DFT (r2SCAN) run on yttrium indium oxide (YInO₃) (R3c, #161) finished: volume = 13.6 Å^3/atom; vs lab value: YInO3 (P63cm): volume = 13.86 Å³/atom (diffraction)
r2SCAN+rVV10, averaged at 300 K run on Rb2SnBr4 (Cmce) finished: mean hole effective mass m_h* = 0.24 m_e
DFT (PBEsol) run on Ta₂ReTc (Fm3̄m, #225) finished: electron-phonon resistivity ρ_e-ph at 300 K in the lowest-resistivity direction (SOC included) = 4.91 μΩ·cm, electrical resistivity anisotropy ratio (max/min) including spin-orbit coupling = 1, Ziman electron-phonon resistivity at 77 K with SOC = 0.63 μΩ·cm, temperature coefficient of resistivity (TCR) due to electron-phonon scattering at 300 K, including spin-orbit interaction = 0.372 % per K, electron transport lifetime τ_tr at 300 K (Drude model, SOC included) = 40.3 fs, Drude plasma frequency ω_p from PBEsol with SOC = 4.97 eV
DFT (r2SCAN) run on Na₂SnTeO₆ (P2₁/c, #14) finished: volume = 11.4 Å^3/atom; vs lab value: volume = 11.35 Å³/atom (diffraction)
hybrid DFT (HSE06) run on K₂CdO₂ (Pbcn, #60) finished: calculated VBM–CBM gap = 2.73 eV
r2SCAN, of the electrons alone, at long wavelengths run on Na2Be(N3)N (Aea2) finished: index of refraction = 1.779, optical anisotropy Δn = 0.252
DFT (r2SCAN) run on ZnBr₃Cl (Pmma, #51) finished: optical dielectric constant = 3.79
r2SCAN+rVV10 run on alpha-cadmium chromate finished: net magnetic moment μ = 0.00 μ_B/atom
DFT (r2SCAN) run on tetragonal thallium monoselenide finished: E_form = -0.38 eV/atom; vs lab value: formation enthalpy = -61 kJ/mol (α, 298.15 K, electrochemical cell)
r2SCAN+rVV10 run on Mg₂NiPtSb₂ (P4̄m2, #115) finished: volume = 19.3 Å^3/atom
DFT (PBEsol) run on Bi2SnTe2 (P-3m1), compare: elements finished: V_0 (PBEsol) = 32.78 Å^3/atom, PBEsol formation energy = -0.187 eV/atom
hybrid DFT (HSE06) run on Sr₂CdBr₂Cl₄ (C2, #5) finished: calculated minimum direct band gap = 4.40 eV